DFT results

Calculations on NbAs₂ (niobium diarsenide) [C2/m, monoclinic] (started as C2/m) with PET-OMat-S (machine-learned potential) yield an E_f of -0.48 eV atom⁻¹.
With PET-OMat-S (machine-learned potential), we obtain for a sheet of NbSe2 (-0.5% biaxial strain in its plane) (remark: without LO-TO splitting) a highest phonon wavenumber at q = 0 (without LO–TO splitting) of 288 cm-1.
With DFT-r2SCAN, we obtain for W3Mo2N5 [Cm] a shortest N–neighbor distance in the first coordination shell of 2.127 Å and a longest N–neighbour distance in the first coordination sphere of 2.263 Å.
Calculations on Ti₂Si₃C₅ [P3m1, trigonal] (at 10 GPa) with DFT-PBEsol yield an a of 3.120 Å, a c of 12.81 Å, a mass density of 3.691 g/cm³, an average nearest-neighbor distance of 1.891 Å, a shortest Si–neighbor distance in the first coordination shell of 1.835 Å and a longest Si–neighbour distance in the first coordination sphere of 1.897 Å.
Calculations on alpha-cristobalite silicon dioxide [P4₁2₁2, tetragonal] (-1.2% biaxial strain in the (001) plane) with Vashishta (force field) yield a strain energy of 0.911 meV atom⁻¹ and a half-trace of the in-plane stress tensor (compression negative) of -0.895 GPa.
With PET-OMat-S+D3(BJ) (machine-learned potential), we obtain for BiSbSeTe2 [Cm] an atomic volume of 31.0 Å3/atom.
With DFT-PBE, we obtain for ordered CuIn₀.₅Ga₀.₅O₂ [P3̄m1, trigonal] (+2.4% biaxial strain in the (10-10) plane) a c of 11.93 Å, a mass density of 5.944 g/cm³, an average nearest-neighbor distance of 1.944 Å, a shortest O–neighbor distance in the first coordination shell of 1.891 Å, a longest O–neighbour distance in the first coordination sphere of 2.122 Å and an out-of-plane strain normal to (101̄0) of -2.266 %.
Calculations on ZnTe (zinc telluride) [P6₃mc, hexagonal] (started as P63mc (form 2)) with Stillinger-Weber (force field) yield an atomic volume of 28.4 Å3/atom. Experiment gives ZnTe (F-43m) a volume of 28.08 Å³/atom (diffraction).
With optB88-vdW, we obtain for h-boron nitride (+1.5% shear strain between [11-20] and [1-100]) (remark: doubtful) a hole conductivity effective mass (directional harmonic mean) of 0.987 m_0.
Calculations on 2H delafossite copper(I) aluminate with PET-MAD-S 1.6 (machine-learned potential) yield an atomic volume of 9.9 Å3/atom. In experiments on it, the volume is 9.99 Å³/atom (diffraction).
Calculations on ordered Hf₀.₅Ti₀.₅N [Pmmn, orthorhombic] (-1% biaxial strain in the (001) plane) with DFT-PBE yield a longest N–neighbour distance in the first coordination sphere of 2.270 Å and an out-of-plane strain normal to (001) of 0.681 %.
With DFT-PBEsol, we obtain for zinc-blende aluminium arsenide [F4̄3m, cubic] an electron effective mass of 0.31 m_0. Experiment gives AlAs (F-43m) an electron mass of 0.71 m_e (low temperature).